First-principles data

## orthorhombic GeO$_4$Zr [#65]
PBE results
volume: 11.4 A^3/atom
lab value: GeO4Zr (I41/a): volume 10.41 Å³/atom (diffraction)

## cubic Cu$_3$Se$_4$Ta [#215]
PBEsol results
volume: 21.7 A^3/atom

## trigonal FeI$_2$ [#164]
rev-vdW-DF2 results
remark: not the ground state
volume: 30.4 A^3/atom

## tetragonal Cs$_2$I$_6$PbSn [#123]
PBE results
volume: 51.3 A^3/atom

## hexagonal Hf$_2$S [#194]
PET-OMat-S (machine-learned potential) results
volume: 19.5 A^3/atom

## cubic Fe [#225]
PW91 results
remark: doubtful
volume: 10.3 A^3/atom
lab value: Fe (Im-3m): volume 11.77 Å³/atom (300 K, diffraction)

## monoclinic CdS$_3$Se$_3$Zn$_5$ [#8]
LDA results
volume: 21.0 A^3/atom

## rhombohedral SSn$_2$Te [#166]
PET-OMAD-S (machine-learned potential) results
volume: 27.1 A^3/atom

## cubic Cd$_3$Se$_4$Zn [#215]
r2SCAN+D3(BJ) results
volume: 26.7 A^3/atom

## NaSnSb [P63mc]
PET-OMAD-S (machine-learned potential) results
volume: 31.0 A^3/atom

## cubic Ag$_4$BrI$_3$ [#221]
GFN1-xTB (tight binding) results
volume: 28.0 A^3/atom

## monoclinic BiGe$_2$SbTe$_5$ [#8]
PET-OMat-S (machine-learned potential) results
volume: 33.3 A^3/atom

## NiSi2 [Fm-3m]
RPBE results
volume: 13.7 A^3/atom
lab value: volume 13.17 Å³/atom (diffraction)

## HfTiO4 [P21/m]
MACE-MPA-0 (machine-learned potential) results
remark: doubtful
volume: 19.2 A^3/atom

## rock-salt YN [Fm-3m]
PBE results
volume: 14.8 A^3/atom
lab value: volume 14.65 Å³/atom (diffraction)

## Tl3SbS3 [R3m]
PBE results
volume: 30.4 A^3/atom

## Li2TaSbO6 [R-3]
r2SCAN results
volume: 10.5 A^3/atom

## trigonal Al$_2$GaIn$_9$N$_{12}$ [#157]
PET-OMat-S (machine-learned potential) results
volume: 14.8 A^3/atom

## RbAgIn2Br8 [P-1]
r2SCAN results
volume: 31.6 A^3/atom

## LiTaO3 [Cmcm]
PBEsol results
volume: 14.0 A^3/atom
lab value: LiTaO3 (R3c): volume 10.57 Å³/atom (293 K, diffraction)

## Ba2ZrSnO6 [Fm-3m]
rigid-ion Morse (force field) results
volume: 14.4 A^3/atom

## orthorhombic Al$_3$AsInP$_2$Sb [#25]
GFN1-xTB (tight binding) results
volume: 23.2 A^3/atom

## monoclinic NbS$_4$W [#6]
PBE+D3(BJ) results
volume: 17.8 A^3/atom

## MoSe2 [P21/m]
PBE+D3(BJ) results
volume: 20.1 A^3/atom

## alpha-CdO$_4$S [#31]
MACE-MPA-0 (machine-learned potential) results
volume: 12.8 A^3/atom
lab value: volume 12.12 Å³/atom (diffraction)

## monoclinic CGeO$_4$ [#9]
PBE results
volume: 12.6 A^3/atom

## monoclinic As$_2$O$_7$Si [#14]
MACE-MPA-0 (machine-learned potential) results
volume: 11.3 A^3/atom

## orthorhombic Ge$_3$Si$_2$Sn [#44]
r2SCAN results
volume: 23.5 A^3/atom

## rhombohedral CNNbTa [#160]
PET-OMat-S (machine-learned potential) results
volume: 11.2 A^3/atom

## MgScB4 [Immm]
PET-OMat-S (machine-learned potential) results
volume: 9.8 A^3/atom

## orthorhombic O$_4$SiSn [#31]
PBE results
volume: 10.2 A^3/atom

## monoclinic Be$_4$S$_3$SeTe$_6$Zn$_6$ [#6]
PET-MAD-S 1.6 (machine-learned potential) results
volume: 22.9 A^3/atom